KHO (Cmc2₁) by r²SCAN => average volume per atom 13.6 A^3/atom; vs expt.: KHO (P21/c): volume = 14.04 Å³/atom (diffraction)
NaMgAsO₄ (I4̄), at 20 GPa by optB86b-vdW => average volume per atom 11.1 A^3/atom